Computed values

- NbS2, sheet, biaxial in-plane strain ε = -3%: DFT (PBEsol) electron work function 5.3 eV
- Mg3Sb2 (P-3m1), under biaxial strain of -3% in the (10-10) plane, other dimensions fixed: PW91 strain energy Es 15.84 meV atom⁻¹, average in-plane stress (tensile positive) -3.377 GPa
- ordered BiSbSe0.5Te2.5, sheet, uniaxial Δa/a0 = +3% at fixed transverse dimensions, with a the shortest lattice vector: HSE06+D3(BJ) (remark: doubtful: the k-points may have missed a band edge, or a crossing of bands) calculated bandgap energy 0.9 eV
- ordered W0.75Mo0.25Se3 (P4): r2SCAN meta-GGA V/N 30 A^3/atom
- ScCu2InO4 (C2/m): r²SCAN0 calculated bandgap energy 3.5 eV
- B1 NaBr: PET-MAD-S 1.6 (machine-learned potential) V/N 26 A^3/atom [expt.: volume 26.65 Å³/atom (305 K, diffraction)]
- V7SbO12 (C2/m): PBE+U formation enthalpy -2.3 eV per atom
- InLu3N4 (I4/mmm): HSE03 calculated bandgap energy 1.6 eV
- TiPt3SSe7 (Pm), at 4 GPa: r²SCAN+D3(BJ) length of lattice vector a 6.222 angstrom, b 3.630 angstrom, unit-cell edge length c 10.35 angstrom, ρ 8.656 g/cm³, average nearest-neighbor distance ⟨dNN⟩ 2.454 angstrom, d_min(Se–first shell) 2.472 angstrom
- GaTlF4 (I-4m2): r2SCAN meta-GGA electron effective mass m* 0.56 mₑ
- LiKTe (P4/nmm), (001) plane strained biaxially by -1.5%: r²SCAN+D3(BJ) calculated bandgap energy 3.2 eV
- Heusler InCu2La, uniaxial [111] strain of -4.5%, laterally clamped: WC (remark: without LO-TO splitting) highest Γ-point phonon frequency 192 1/cm